BLYP predicts that a (0001) slab of hexagonal chromium disilicide (10.6 Å film) (remark: doubtful) has a WF of 3.88 eV. In the lab, CrSi2 (C40, P6222) shows a work function of 3.9 eV.
DFT-r2SCAN gives a (001) slab of tetragonal zirconium nitride Zr2N (P42/mnm) (6.6 Å film) a WF of 3.03 eV.
DFT (LDA) predicts that a freestanding sheet of monoclinic molybdenum ditelluride (MoTe2) (P21/m) (1 layer) has a WF of 4.73 eV. Measurements on MoTe2 (1T' (monoclinic), P21/m) find a work function of 4.5 eV (film, UPS).
DFT-PBE gives a (010) slab of orthorhombic hafnium platinum silicide HfPtSi (Pnma) (3.9 Å film) a WF of 4.56 eV.
DFT-PBEsol predicts that a (311) slab of fcc cobalt (10.4 Å film) has a WF of 4.58 eV. Experiment gives Co (fcc, Fm-3m) a work function of 5 eV.
DFT-PBE predicts that a (010) slab of orthorhombic TaW intermetallic (Cmmm) (13.9 Å film) has a WF of 4.77 eV.
DFT-PBE predicts that a (001) slab of tetragonal ruthenium dioxide (RuO2) (P42/mnm) (6.2 Å film) has a WF of 4.36 eV. In experiments on RuO2 (P42/mnm), the work function is 4.9 eV.
DFT-r2SCAN gives a (10-10) slab of trigonal AgAl intermetallic (P-3m1) (5.1 Å film) a WF of 4.44 eV.
DFT-PBEsol gives a (100) slab of monoclinic titanium molybdenum nitride Ti4MoN5 (C2/m) (4.3 Å film) a WF of 4.05 eV.
DFT-PBEsol gives the point defect Sb_Te in a sheet of B2CTe (11.1% Sb) (remark: doubtful) a WF of 3.17 eV.
RPBE gives the (001) surface of Fe4Co (C2/m) (10.3 Å film) (remark: doubtful) a WF of 4.48 eV.
optB86b-vdW gives the (010) surface of W3GeSi5 (Fmm2) (20.5 Å film) a WF of 4.52 eV.
DFT-PBEsol predicts that a (100) slab of orthorhombic platinum nickel silicide PtNiSi2 (Pmn21) (7.0 Å film) has a WF of 4.74 eV.
DFT (LDA) predicts that the (001) surface of TiAl (C2/m) (17.3 Å film) has a WF of 3.90 eV.
DFT (LDA) gives a sheet of HfSTe (P3m1) (2 layers) (remark: doubtful) a WF of 4.90 eV.
DFT (LDA) predicts that a (11-20) slab of trigonal Si3C2Ge (P3m1) (9.8 Å film) has a WF of 4.67 eV.